Computed values

Calculations on Sc4Ni3Si in Pmm2 with r²SCAN yield a formation energy from the elements of -0.55 eV per atom.
With r²SCAN, we obtain for CaCo₂B₂ in I4/mmm a formation energy from the elements of -0.35 eV per atom.
With r²SCAN+U, we obtain for Mg₂MnF₆ in P3̄1m a formation energy from the elements of -3.53 eV per atom.
With r²SCAN, we obtain for YIn₃N₄ in Cm a formation energy from the elements of -0.48 eV per atom.
With HSE06+D3, we obtain for AgScSe₂ in P3̄m1 a formation energy from the elements of -1.33 eV per atom.
With r²SCAN, we obtain for ThNi2H6 in P6/mmm a formation energy from the elements of -0.40 eV per atom.
Experimentally, LaFeO3 (Pnma) has a formation enthalpy of -1351 kJ/mol (compiled experimental thermochemistry). With r²SCAN+U, we obtain for lanthanum orthoferrite (LaFeO₃) a formation energy from the elements of -2.85 eV per atom.
Calculations on half-Heusler YNiBi in F-43m with PBEsol yield a formation energy from the elements of -0.73 eV per atom.
Calculations on TbCuGe in P6₃mc with r²SCAN yield a formation energy from the elements of -0.78 eV per atom.
With r²SCAN, we obtain for NaV3O7 in Pnma a formation energy from the elements of -2.57 eV per atom.
With r²SCAN, we obtain for MnP-type MoAs in Pnma a formation energy from the elements of -0.27 eV per atom.
Calculations on Mg2SiSe4 in Pnma with r²SCAN yield a formation energy from the elements of -1.08 eV per atom.
Calculations on Nb₅S₈ in P312 with r²SCAN+rVV10 yield a formation energy from the elements of -1.33 eV per atom.
Experimentally, Sr2TiO4 (I4/mmm) has a formation enthalpy of -2288 kJ/mol (298 K, Kubaschewski's thermochemical tables). Calculations on Ruddlesden-Popper Sr₂TiO₄ in I4/mmm with r²SCAN0 yield a formation energy from the elements of -3.38 eV per atom.
When CuCr2O4 (I41/amd) is measured, the formation enthalpy is -1293.3 kJ/mol, or -1.9149 eV/atom (tetragonal, 298 K). With HSE06, we obtain for tetragonal CuCr₂O₄ in I4₁/amd a formation energy from the elements of -1.86 eV per atom.
Calculations on Na₃Mn₂SbO₆ in C2/m with r²SCAN+U yield a formation energy from the elements of -1.97 eV per atom.
Calculations on Mg₇Pt₂Au₂ in Imm2 with r²SCAN yield a formation energy from the elements of -0.64 eV per atom.
Calculations on Cr₂F₅ in C2/c with r²SCAN yield a formation energy from the elements of -2.93 eV per atom.
Calculations on LiCa₂ in P4/nmm with r²SCAN yield a formation energy from the elements of 0.01 eV per atom.
With r²SCAN, we obtain for As₂Te₂Se in R3̄m a formation energy from the elements of -0.03 eV per atom.
Calculations on Ag₂InAlTe₄ in I4̄ with r²SCAN+rVV10 yield a formation energy from the elements of -0.36 eV per atom.
With r²SCAN+U, we obtain for ZnMnS₂ in P3m1 a formation energy from the elements of -1.03 eV per atom.
With r²SCAN, we obtain for Ca₂AsF in Pmmn a formation energy from the elements of -2.42 eV per atom.
Calculations on Pb₃GeTe₄ in Pm3̄m with r²SCAN+rVV10 yield a formation energy from the elements of -0.32 eV per atom.
With r²SCAN+U, we obtain for paralammerite (Cu₃(AsO₄)₂) a formation energy from the elements of -1.17 eV per atom.
Calculations on half-Heusler YPdBi with r²SCAN yield a formation energy from the elements of -1.05 eV per atom.
With r²SCAN, we obtain for Ag₆SiF₁₂ in P1̄ a formation energy from the elements of -1.83 eV per atom.
With r²SCAN, we obtain for BaAs2 in Pc a formation energy from the elements of -0.98 eV per atom.
With r²SCAN, we obtain for GaCr5Se8 in C2/m a formation energy from the elements of -0.74 eV per atom.
Calculations on LiNbO3-type MnSnO₃ with r²SCAN+U yield a formation energy from the elements of -1.97 eV per atom.
Calculations on LiVHP₃O₁₀ in Pca2₁ with r²SCAN+U+rVV10 yield a formation energy from the elements of -2.33 eV per atom.
Calculations on YCu₄Al₂ in I4/mmm with r²SCAN yield a formation energy from the elements of -0.37 eV per atom.